DFT results

PBEsol run on tetragonal Sr2HfSnO6 (P4/mmm) finished: average volume per atom = 13.6 Å³ per atom
r2SCAN run on hexagonal TaSn (P-6m2) finished: DOS near EF (about ±0.4 eV) = 1.141 states/eV per atom
AM05 run on trigonal GaBAsSb (P3m1) finished: heat of formation = 0.22 eV per atom
SevenNet-0 (machine-learned potential) run on hexagonal CuTlO2 (P63/mmc), at p = 12 GPa finished: enthalpy difference with respect to the P4/mmm structure = 25.34 meV/atom
PBEsol run on cubic Bi2RuAlO6 (Fm-3m) finished: average volume per atom = 11.4 Å³ per atom
optB88-vdW run on monoclinic Ti4S4SeTe3 (Pm) finished: computed band gap Eg = 0.00 eV
PBEsol run on monoclinic TiSi2O6 (C2), uniaxially strained by -1% along [010] finished: average volume per atom = 14.6 Å³ per atom
GW (G0W0@PBEsol) run on orthorhombic AlTaO4 (Cmmm) finished: computed lowest direct bandgap = 3.557 eV
PW91 run on monoclinic Zr5TiN6 (C2/m) finished: DOS near EF (about ±0.4 eV) = 0.365 states/eV per atom
PBEsol run on WReSSe3, sheet, +3% biaxial strain in its plane finished: computed band gap Eg = 0.00 eV
LDA run on L12 Fe3Pt (remark: doubtful) finished: average volume per atom = 10.9 Å³ per atom; vs experiment: volume 14.49 Å³/atom (diffraction)
PBE run on AlB2-type TaB2 (P6/mmm) finished: heat of formation = -0.65 eV per atom; vs experiment: formation enthalpy -52 kcal/mol (AlB2 type, 298 K)
PET-MAD-S 1.6 (machine-learned potential) run on orthorhombic NbWO4 (Cmmm), (001) biaxial strain, ε = -2.4% finished: average volume per atom = 11.1 Å³ per atom
WC run on GeSSe, 2D slab (remark: doubtful: the gap is so narrow that the bands may be crossed or inverted) finished: computed lowest direct bandgap = 0.644 eV
PBE run on WMoSe4, 2D slab, biaxial in-plane strain ε = +3% finished: ionisation energy = 5.33 eV
MACE-MPA-0 (machine-learned potential) run on CuVOTe (P4/nmm), +0.5% biaxial strain in the (001) plane finished: average volume per atom = 17.1 Å³ per atom
PBE run on BAlSb2 (R3m), -0.5% biaxial strain in the (0001) plane finished: DOS near EF (about ±0.2 eV) = 0.053 states/eV per atom, E_strain = 0.491 meV/atom, mean biaxial stress (tension positive) = -0.652 GPa
PBEsol run on TaCrN2 (P3m1), spins alternating (10-11) planes finished: magnetic moment per atom = 0.00 μB/atom
PBEsol run on Ti2CoNiSi2 (Amm2) finished: a-axis lattice constant = 7.319 angstrom, length of lattice vector b = 10.40 angstrom, cell length c = 5.995 angstrom, calculated density = 5.887 g/cm³, avg. NN distance rNN = 2.389 angstrom, minimum distance from Co to its nearest neighbors = 2.304 angstrom
optB88-vdW run on cubic WS3 (Pm-3m), +2.4% biaxial (111) strain at constant perpendicular cell length finished: computed band gap Eg = 0.00 eV
PET-OMat-S (machine-learned potential) run on monoclinic Au3PdSn4 (P2/m), uniaxial [100] strain of +2%, laterally clamped finished: E_strain = 3.296 meV/atom, applied uniaxial stress (σ > 0 for tension) = 2.198 GPa
r2SCAN run on pyrite-type OsSe2, (001) biaxial strain, ε = -1.2% finished: DOS near EF (about ±0.4 eV) = 0.060 states/eV per atom
PBE+U run on orthorhombic RbIn2CrF10 (Pmma) finished: magnetic moment per atom = 0.00 μB/atom
r²SCAN+D3(BJ) run on trigonal AlB3N2P2 (P3m1), +2.4% biaxial (0001) strain at constant perpendicular cell length finished: avg. NN distance rNN = 1.861 angstrom, minimum distance from P to its nearest neighbors = 2.012 angstrom, maximum first-shell P–neighbour separation r_max = 2.039 angstrom
LDA run on cubic In4Sb3P (P-43m), uniaxially strained by -1.5% along [110] finished: average volume per atom = 31.0 Å³ per atom
PBE run on rhombohedral NaLiTa2O6 (R3), uniaxially strained by -0.75% along [0001] finished: a-axis lattice constant = 5.408 angstrom, cell length c = 13.79 angstrom, calculated density = 6.957 g/cm³, avg. NN distance rNN = 2.003 angstrom, minimum distance from Na to its nearest neighbors = 2.319 angstrom, maximum first-shell Na–neighbour separation r_max = 2.587 angstrom
PET-OMat-S (machine-learned potential) run on hexagonal Ru2CoNi (P-6m2) finished: average volume per atom = 12.4 Å³ per atom
PBEsol run on orthorhombic YCuOS (Pmm2), at p = 20 GPa finished: ΔV/V0 = -14.07 %
PBEsol run on tetragonal FeMnNiPt (P4/mmm) finished: average volume per atom = 12.5 Å³ per atom
PBEsol run on monoclinic TaNb5N6 (C2/m), (001) biaxial strain, ε = -2% finished: computed band gap Eg = 0.00 eV
rev-vdW-DF2 run on hexagonal ZrCl3 (P63/mcm), +1.6% biaxial (0001) strain at constant perpendicular cell length (remark: doubtful: the k-points may have missed a band edge, or a crossing of bands) finished: DOS near EF (about ±0.2 eV) = 0.260 states/eV per atom
HSE06@PBE run on MgCdSSe (R3m), +1.2% uniaxial strain along [0001] finished: computed lowest direct bandgap = 2.577 eV